Calculated properties

| Compound | Space group | Case | Method | Remark | Result | observed |
|---|---|---|---|---|---|---|
| cubic Laves phase Co2Nb | - | - | r2SCAN+D3 | - | heat of formation -0.07 eV per atom | formation enthalpy = -13.7 kcal/mol (298 K) |
| C40 VSi2 | P6422 | - | DFT-r2SCAN | - | heat of formation -0.46 eV per atom | formation enthalpy = -112.4 kJ/mol (powder, high-temperature calorimetry) |
| lacunar spinel Mo4GaS8 | No. 216 | - | r2SCAN-L | - | heat of formation -0.91 eV per atom | - |
| CsCl-type thallium bromide | - | - | DFT-PBE | too near zero to be told from an imaginary frequency | ωTO(Γ) 16.7 cm⁻¹ | zone-centre TO phonon = 43 cm⁻¹ (infrared reflectivity oscillator fit) |
| CdCl2-type CoCl2 | R-3m | - | vdW-DF-cx | in its own antiferromagnetic order | magnetic moment 0.00 μB/atom | - |
| galena (PbS) | Fm-3m | - | HSEsol | - | B0 64 GPa | bulk modulus = 58.6 GPa (galena, single crystal, 298 K, adiabatic) |
| A15 SnV3 | - | - | HSE06+D3 | - | atomic volume 15.4 Å³ per atom | volume = 15.44 Å³/atom (diffraction) |
| h-yttrium indium oxide | - | - | revPBE+D3 | - | high-frequency dielectric constant 4.40 | - |
| Cs2PdSe8 | I41/acd | - | BEEF-vdW | - | computed direct gap Eg^dir 1.21 eV | - |
| CsCl-type thallium iodide | No. 221 | - | DFT-PBE | - | heat of formation -0.63 eV per atom | TlI (Cmcm): formation enthalpy = -123.8 kJ/mol (298 K) |
| NiYSb | No. 216 | - | DFT-r2SCAN | - | computed direct gap Eg^dir 1.30 eV | - |
| farringtonite magnesium phosphate | No. 14 | - | DFT-r2SCAN | - | atomic volume 12.1 Å³ per atom | volume = 12.18 Å³/atom (diffraction) |
| ThMn12-type titanium beryllide | - | - | r2SCAN, Reuss's bound at 300 K | - | B0 122 GPa | bulk modulus = 136 GPa (ceramic, ultrasonic velocity) |
| zinc-blende mercury selenide | - | - | r2SCAN0 | - | computed direct gap Eg^dir 0.53 eV | band gap = 0.0 eV (zero-gap material) |
| CaAl2Si2O7(OH)2·H2O | No. 63 | - | BLYP | - | a 5.945 Å; b-axis length 9.000 Å; c-axis lattice parameter 13.334 Å | a = 5.852, b = 8.797, c = 13.126 Å (296 K, diffraction, on the paper's own axes) |
| NaInSe2 | R-3m | - | DFT-r2SCAN | - | cohesive energy per atom 3.14 eV per atom | - |
| antifluorite sodium selenide | - | geometry optimized at the r²SCAN+rVV10 level | PBEsol with ACBN0's U's | - | computed band gap 4.19 eV | - |
| hcp gadolinium | - | - | RPBE | - | magnetic moment 7.72 μB/atom | saturation moment per atom = 7.63 μB (0 K) |
| chalcopyrite ZnSnP2 | I-42d | - | HSE06, corrected for spin-orbit coupling | - | heat of formation -0.26 eV per atom | formation enthalpy = -86.6 kJ/mol |
| monticellite (calcium magnesium orthosilicate) | - | - | r2SCAN+D3 | - | isotropic modulus of rigidity 60.1 GPa; E_iso 153 GPa; orientation-averaged Poisson's ratio 0.276; C11 159 GPa; C12 84.0 GPa; C13 63.7 GPa | shear modulus = 55.2 GPa (monticellite (olivine), single crystal, 298 K, isotropic average) |
| rock-salt strontium oxide | No. 225 | - | HSEsol | - | ωTO(Γ) 219 cm⁻¹ | zone-centre TO phonon = 231 cm⁻¹ |
| monoclinic hafnium oxide | No. 14 | - | r2SCAN0 | - | atomic volume 11.4 Å³ per atom | volume = 11.53 Å³/atom (diffraction) |
| Sr2YTaO6 | P21/c | - | DFT-PBEsol | - | high-frequency dielectric constant 4.42 | - |
| Ba6Al4B14O33 | No. 2 | - | r2SCAN0 | - | a 6.992 Å; b-axis length 13.873 Å; c-axis lattice parameter 14.688 Å; unit cell angle ∠(b, c) 86.71 deg; β angle 88.99 deg; angle between the a and b axes 83.50 deg | - |
| DyVO4 | I41/amd | - | DFT (LDA) | - | B0 157 GPa | bulk modulus = 140 GPa (from the elastic constants) |
| yttrium nickel borocarbide | No. 139 | - | DFT-r2SCAN | - | isotropic modulus of rigidity 81.6 GPa; E_iso 215 GPa; orientation-averaged Poisson's ratio 0.316; C11 301 GPa; C12 146 GPa; C13 144 GPa | C11 = 279.4 GPa (77 K, ultrasonic phase method), C12 = 143.9 GPa (77 K, ultrasonic phase method), C13 = 125 GPa (single crystal, 300 K, resonant ultrasound spectroscopy) |
| orthorhombic LaScO3 | Pnma | - | HSE06+D3 | - | heat of formation -3.79 eV per atom | - |
| NbSbO4 | No. 33 | - | HSE06+D3 | - | heat of formation -2.15 eV per atom | - |
| zirconium dodecaboride | No. 225 | - | optB86b-vdW | - | C33 434 GPa; C44 252 GPa; C66 252 GPa | C44 = 265 GPa (low-temperature measurement) |
| TiFe | Pm-3m | - | revPBE | - | a 2.971 Å | a = 2.979 Å |
| CuCrO2 | R-3m | - | B3LYP | - | atomic volume 11.3 Å³ per atom | volume = 10.91 Å³/atom (diffraction) |
| chalcopyrite copper gallium telluride | - | - | SCAN | - | isotropic modulus of rigidity 28.9 GPa; E_iso 73.7 GPa; orientation-averaged Poisson's ratio 0.275; C11 80.5 GPa; C12 42.3 GPa; C13 41.4 GPa | Young's modulus = 60.4 GPa (chalcopyrite, ultrasound) |